Computed values

* 2H-PbI2 (space group P-3m1), two-dimensional crystal, 2L: r²SCAN+D3(BJ) ionization potential 6.59 eV
* trigonal GaAl2PAs2(11-20) (space group P3m1), film thickness 4.0 Å: DFT-PBE ionization potential 5.57 eV
* In2GaAl2P5 (space group Cm), (010) surface, 7.9 Å film: DFT-r2SCAN ionization potential 5.75 eV
* monoclinic CaCdF4(1 0 0) (space group C2/m), film thickness 12.5 Å: PBEsol+D3 ionization potential 7.85 eV
* trigonal Lu2O3(0001) (space group P-3m1), film thickness 5.6 Å: DFT-r2SCAN ionization potential 6.99 eV
* hexagonal Na3I2Br(11-20) (space group P-6m2), film thickness 6.5 Å: r²SCAN+D4 ionization potential 6.16 eV
* orthorhombic MgSiN2(0 1 0) (space group Pna2_1), film thickness 12.9 Å: DFT-PBEsol ionization potential 5.53 eV
* HfTiS4 (space group C2/c), sheet, 2 layers: r²SCAN+D3(BJ) ionization potential 6.40 eV
* wurtzite SiGe(11-20), slab thickness 3.9 Å, H-passivated: DFT-PBEsol ionization potential 5.52 eV
* SnGeSb4Te8 (space group P2/m), sheet, 2 layers: optB86b-vdW ionization potential 4.79 eV
* rhombohedral Zn3GeO4(11-20) (space group R3m), film thickness 8.5 Å: DFT-HSE06 ionization potential 6.07 eV
* trigonal Rb2SnF6(10-10) (space group P-3m1), film thickness 21.4 Å: DFT-PBE ionization potential 7.40 eV
* monoclinic ScGaO3(1 0 0) (space group C2/m), film thickness 12.5 Å: DFT-PBEsol ionization potential 6.51 eV
* sphalerite (ZnS), (1 1 0) surface, film thickness 5.7 Å: rev-vdW-DF2 ionization potential 6.16 eV [expt.: ionisation energy 7.5 eV ((110) face, photoemission)]
* monoclinic InS (space group C2/m), two-dimensional crystal, layer count 1: PBE+D3(BJ) ionization potential 5.78 eV
* rock-salt PbSe(1 1 0) (space group Fm-3m), film thickness 13.2 Å: WC ionization potential 4.61 eV